Calculated properties

HSE06 run on tetragonal CuIn5 [No. 123], under biaxial strain of -1.5% in the (100) plane finished: V/N = 23.2 A^3/atom
PBEsol run on orthorhombic IrPt4 [No. 71] finished: V/N = 14.8 A^3/atom
HSE06 run on tetragonal Au5Cu3 [No. 107], 8 GPa finished: V/N = 14.8 A^3/atom
PET-OMAD-S (machine-learned potential) run on rhombohedral Ti2InN [No. 160], under biaxial strain of -1.5% in the (11-20) plane finished: V/N = 13.8 A^3/atom
PET-OMAD-S (machine-learned potential) run on ZrCoSi [Pnma], -3% biaxial strain in the (100) plane finished: V/N = 13.8 A^3/atom
r²SCAN run on orthorhombic Zr3AlN [No. 63], under biaxial strain of +0.8% in the (010) plane finished: V/N = 17.7 A^3/atom
r²SCAN run on tetragonal TaVPd [No. 99], 3 GPa finished: V/N = 15.2 A^3/atom
EAM (force field) run on rhombohedral Co4Ag3 [No. 166], uniaxially strained by -0.75% along [11-20] finished: V/N = 13.8 A^3/atom
MACE-MPA-0 (machine-learned potential) run on monoclinic Cu4MnTe3Se [No. 8] finished: V/N = 23.0 A^3/atom
r²SCAN run on trigonal CsLaPbF6 [No. 143], P3 configuration, 60% heteroatomic pairs finished: V/N = 17.0 A^3/atom
r²SCAN run on hexagonal TiPdSi [No. 189] finished: V/N = 14.8 A^3/atom
PBEsol run on rhombohedral TaWTi3C5 [No. 160] finished: V/N = 10.2 A^3/atom
r²SCAN+SOC run on tetragonal Zr2WGe2 [No. 127] finished: V/N = 17.8 A^3/atom
PBEsol run on tetragonal ScAg2O4 [No. 88], uniaxially strained by +0.75% along [001] finished: V/N = 11.4 A^3/atom
r²SCAN run on rhombohedral TiVO3 [No. 161] finished: V/N = 10.3 A^3/atom
r²SCAN+rVV10 run on monoclinic HfTaTeSSe2 [No. 6], under biaxial strain of +2.4% in the (001) plane finished: V/N = 24.9 A^3/atom
TM run on bcc niobium, under biaxial strain of +1.6% in the (110) plane finished: V/N = 18.0 A^3/atom; vs experimental value: unstrained Nb (Im-3m): volume = 17.98 Å³/atom (diffraction)
PBEsol run on tetragonal Mg4Pd3In [No. 123], uniaxially strained by +2.4% along [001] finished: V/N = 16.9 A^3/atom
PBEsol run on MgCu2-type ScNi2 finished: V/N = 13.2 A^3/atom; vs experimental value: volume = 13.84 Å³/atom (diffraction)
PET-OMat-S (machine-learned potential) run on monoclinic PdCo6 [No. 12] finished: V/N = 11.6 A^3/atom
r²SCAN run on orthorhombic ordered Cd0.75Hg0.25S [No. 38] finished: V/N = 26.9 A^3/atom
PBEsol run on hexagonal titanium diboride, uniaxially strained by +2.4% along [11-20] finished: V/N = 8.5 A^3/atom; vs experimental value: unstrained TiB2 (P6/mmm): volume = 8.55 Å³/atom (diffraction)
r²SCAN run on tetragonal V2NbCo3 [No. 123] (remark: doubtful: it relaxed to a cell whose proportions differ from the given one's by over 8%) finished: V/N = 12.9 A^3/atom
PBEsol run on rhombohedral Rb3K2LiAs2 [No. 166] finished: V/N = 33.5 A^3/atom